AgNO2 in Imm2, sheet, 2 layers
functional: r2SCAN+D3(BJ)
ionization energy: 6.58 eV

TiAs (titanium monoarsenide) in P6$_{3}$/mmc
functional: r2SCAN+rVV10
theoretical band gap: 0.00 eV

AlBN$_{2}$, (11-20) film, film thickness ~8 Å, {110}-oriented with respect to the parent cubic axes, Sc in place of the outermost Al
functional: PBEsol0
theoretical band gap: 3.30 eV

MgAg$_{2}$Al in Fm$\bar{3}$m
functional: PBEsol
density of states within about 0.2 eV of the Fermi level: 0.216 states/eV per atom
mean Fermi velocity: 12.94 10⁵ m/s

rhombohedral elemental antimony(0001) surface in R$\bar{3}$m, 18.4 Å thick film
functional: r2SCAN
surface energy: 0.16 J/m2

Ta$_{5}$As$_{4}$ in I4/m, neutral tantalum vacancy (12-fold site), 27-atom cell, As-rich growth conditions
functional: PBE
remark: doubtful: it includes the strain energy of another functional's geometry
formation energy: 1.81 eV

anhydrous sodium sulfate-V
functional: PBEsol
volume: 12.6 Å³/atom
expt.: volume 12.67 Å³/atom (diffraction)

ZnSiN$_{2}$ (zinc silicon nitride) in P3m1, indium-on-zinc substitution, 1 out of 9
functional: HSE06
remark: doubtful
net spin moment of the cell: 0.000 μB
largest spin moment on one atom: 0.000 μB

Li$_{4}$MnFe$_{3}$As$_{4}$O$_{16}$ in Pm
functional: WC
remark: not the ground state; doubtful: the gap is so narrow that the bands may be crossed or inverted
theoretical band gap: 0.05 eV

HfZr3N4 in P-6m2
functional: vdW-DF
density of states within about 0.2 eV of the Fermi level: 0.285 states/eV per atom

zincblende magnesium telluride(110) surface, 16.1 Å thick film
functional: PBE
electron affinity: 3.36 eV

Ge$_{7}$S$_{2}$SeTe$_{4}$ in Cm, neutral germanium vacancy (site 3 of 7), supercell size: 42 atoms, reference: pure elements
functional: LDA
remark: doubtful: it includes the strain energy of another functional's geometry
formation energy: 1.07 eV

HfSi (hafnium monosilicide) in P6$_{3}$/mmc, (11$\bar{2}$0) surface, 5.6 Å thick film
functional: PET-OMAD-S (machine-learned potential)
surface energy: 1.83 J/m2

Zr$_{6}$CN$_{5}$ in P2/m, neutral interstitial nitrogen, supercell size: 24 atoms, reference: pure elements
functional: r2SCAN
remark: doubtful: it includes the strain energy of another functional's geometry
formation energy: 2.92 eV

Pd (palladium)
functional: EAM (force field)
volume: 14.7 Å³/atom
expt.: volume 14.75 Å³/atom (diffraction)

Ge2TeSe in Pmc21
functional: vdW-DF-cx
remark: doubtful
mean electron effective mass: 0.24 m_e

MgTaNbO$_{6}$(100) surface in P$\bar{4}$2$_{1}$m, 4.7 Å thick film
functional: PBEsol
ionization energy: 7.99 eV

Hf$_{2}$Zr$_{3}$TiN$_{6}$ in P3m1
functional: PBEsol
density of states within about 0.4 eV of the Fermi level: 0.322 states/eV per atom

Li$_{2}$CuO$_{2}$ (dilithium cuprate) in Immm, neutral oxygen vacancy, 25 atoms per supercell
functional: PBEsol
mean outward shift of the defect site's first shell of neighbours: 0.054 Å
largest shift of a host atom: 0.224 Å

Tl2BiSbSe4 in C2/m, (010) surface, 4.2 Å film
functional: PBEsol
mean distance to the nearest neighbour: 2.744 Å
distance between the film's outermost nuclei: 2.537 Å
shortest distance between two atoms: 2.582 Å

AlGaBN$_{3}$ in Pm
functional: HSEsol
theoretical band gap: 3.75 eV

BAl$_{3}$N$_{4}$ in Cm
functional: PBE
volume: 9.4 Å³/atom

ordered Mg$_{0.5}$Zn$_{0.5}$O in P3m1
functional: PBEsol
lattice constant a: 3.266 Å
lattice constant c: 5.124 Å
density: 4.269 g/cm³
mean distance to the nearest neighbour: 1.972 Å
shortest distance between two atoms: 1.964 Å

InAl4P3As2 in Cm
functional: HSE06
theoretical smallest direct gap: 2.109 eV